DFT results

HSE06+D3 run on decane (C10H22) (space group P-1), under 1.5 GPa finished: average volume per atom = 6.7 Å3/atom [measured: C10H22 (P-1) at ambient pressure: volume = 7.93 Å³/atom (150 K, diffraction)]
DFT (PBEsol) run on strontium superoxide (SrO4) (space group C2/c) finished: ΔEf = -1.12 eV/atom
r2SCAN meta-GGA run on L12 PdCu3 (space group Pm-3m) finished: unit cell dimension a = 3.677 Å, crystal density = 9.922 g/cm^3, average nearest-neighbor distance ⟨dNN⟩ = 2.600 Å, shortest Pd nearest-neighbour distance = 2.600 Å, longest Pd–X distance (X = first-shell neighbor) = 2.600 Å [measured: a = 3.7 Å (L1_2 (AuCu3 type), composition approximate)]
rev-vdW-DF2 run on In3B3N4As2 (space group Amm2) (remark: doubtful: the result may have an error that comes from the set-up or the analysis) finished: power reflection coefficient at 589 nm = 18.20 %, real refractive index (589 nm) = 1.488, k (589 nm) = 1.042
r2SCAN meta-GGA run on Mn5Ni (space group P-62m) finished: average volume per atom = 10.4 Å3/atom
DFT (PBEsol) run on chalcopyrite cadmium silicon phosphide, (001)-plane biaxial strain: -0.75% finished: average volume per atom = 20.8 Å3/atom
vdW-DF2 run on Sr2Lu2O5 (space group P4/mmm) finished: theoretical band gap = 2.34 eV
PET-OMat-S (machine-learned potential) run on Ag3In2Sn2 (space group I4mm), (001)-plane biaxial strain: +2% finished: strain energy Es = 1.990 meV per atom, average in-plane stress (tensile positive) = 0.616 GPa
MACE-MPA-0 (machine-learned potential) run on In3GaP2Bi2 (space group Amm2) finished: bulk elastic modulus = 45 GPa
EAM (force field) run on CoCu3Al6 (space group P3m1), -1% uniaxial strain parallel to [1-100] finished: average volume per atom = 15.8 Å3/atom
DFT (PBEsol) run on Ga2In2As3Sb (space group P3m1) finished: elastic constant C33 = 119.4 GPa, elastic constant C44 = 24.44 GPa, ν_VRH = 0.279, HV (empirical estimate) = 4.421 GPa, longitudinal sound velocity vl (polycrystalline) = 4.162 km s⁻¹, transverse sound velocity vt of the polycrystalline aggregate = 2.303 km s⁻¹
DFT (PBEsol) run on Ta7V (space group Pmmm), (100)-plane biaxial strain: +1.6% finished: average DOS within approximately ±0.2 eV of the Fermi level = 1.413 states/eV per atom, strain energy Es = 6.236 meV per atom, average in-plane stress (tensile positive) = 3.813 GPa